Calculated properties

RPBE//rev-vdW-DF2 predicts that Pt₅Al₃ in Pbam has a formation energy of -0.90 eV per atom. Experimentally, it has a formation enthalpy of -704 kJ/mol (quoted from the de Boer and Pretorius compilations).

B2GP-PLYP-D3(BJ)//ωB97X-D3(BJ) predicts that the gas-phase dissociative ionization e⁻ + Ta(NEt2)3 → Ta(NEt2)2⁺ (rearranged) + NEt2 + 2 e⁻ (remark: not checked against measurements; a ground state's spin is unsure) has a thermochemical threshold energy at 0 K of 9.28 eV.

LDA on r2SCAN+rVV10 geometries predicts that a free-standing HfO₂ slab (parent phase: polar orthorhombic Pca21, orientation: (011), cation layers: 8) (c as the polar axis, uptake of 1 HF per surface in a 37 Å² cell) (remark: not checked against measurements; includes the effect of the field from its faces' net charge; it may have no barrier to the lower form; only metastable) has an excess energy per surface area (mean of both faces, relative to the crystal and free HF at 0 K) of 0.809 J/m² and an energy relative to the bulk monoclinic (P21/c) phase and free HF at 0 K of 283.0 meV per cation.

RPBE gives off-center C on Rh's site in Rh2Si in Pnma (the 4c Rh site whose nearest neighbor is Si at 2.39 Å) (remark: not checked against measurements; a host atom left its site as it relaxed) a formation energy relative to that of C's most stable site (extreme Rh-rich limit, where a native defect costs no energy) of 3.11 eV, a formation energy relative to that of C's most stable site (extreme Si-rich limit, where a native defect costs no energy) of 0.41 eV and a formation energy relative to that of C's most stable site (chemical potentials midway between their two extremes) of 1.16 eV.

transition-state theory on rev-vdW-DF2//r2SCAN+rVV10 predicts that the etch step (*Si)2(*SiH)Ge(OH) + H2O(g) + H2O(g) → (*Si)(*SiH)Ge(OH)2 + *SiH + H2O(g) (H2O breaking the Ge-Si back bond, with a second H2O as the proton's relay) on hydrogen-passivated Si₀.₅Ge₀.₅(100)-2×1 surface with a single H bonded to every dimer atom (Ge site with initial bond lengths Ge-O 1.81 Å and Ge-Si 2.40, 2.41, 2.46 Å, breaking the 2.41 Å bond, 1.22 nm² cell) (remark: r2SCAN+rVV10 missed its lab check on barriers; one random arrangement of the alloy) has a log10 of the rate constant of crossing the barrier in s⁻¹ (from the adsorbed state, 25 °C) of -18.2, a log10 of the rate constant of crossing the barrier in s⁻¹ (from the adsorbed state, 250 °C) of -5.5 and a log10 of the rate constant of crossing the barrier in s⁻¹ (from the adsorbed state, 600 °C) of 1.3.

HSE06 (partly with r2SCAN force constants) + T-matrix and Boltzmann transport gives aluminum substituting for tin in rutile SnO₂ (direction-averaged, defect charge -1, carrier-phonon scattering not included) (remark: the same calculation in r2SCAN missed its lab check on dopants that give free carriers; the defect's scattering is probably a little low) a lattice thermal conductivity at 300 K (1e17 defects/cm³) of 47.7 W/(m K), a lattice thermal conductivity at 300 K (1e18 defects/cm³) of 47.6 W/(m K), a lattice thermal conductivity at 300 K (1e19 defects/cm³) of 46.6 W/(m K), a lattice thermal conductivity at 300 K (1e20 defects/cm³) of 39.4 W/(m K) and a lattice thermal conductivity at 300 K (1e21 defects/cm³) of 20.8 W/(m K).

PW6B95-D3(BJ)//ωB97X-D3(BJ) predicts that the ligand-exchange pathway from Ni(CH₂CHCH₂)₂ + AlCl₃ to Ni(CH₂CHCH₂)Cl + Al(CH₂CHCH₂)Cl₂ in the gas phase (remark: not checked against measurements; a lower saddle may exist) has a transition-state enthalpy at 298 K (relative to the separated reactants, singlet path, step 1 of 2) of -46.8 kJ/mol.

a collision-limit estimate on ωB97M(2)//PBE0-D3(BJ) gives the gas-phase reaction GeMe3(hfac) → GeMe3 + hfac (hfac: hexafluoroacetylacetonato) (remark: not checked against measurements) a log10 of an upper bound on the high-pressure rate constant in s⁻¹ (200 °C) of -21.3, a log10 of an upper bound on the high-pressure rate constant in s⁻¹ (300 °C) of -14.0 and a log10 of an upper bound on the high-pressure rate constant in s⁻¹ (400 °C) of -8.9.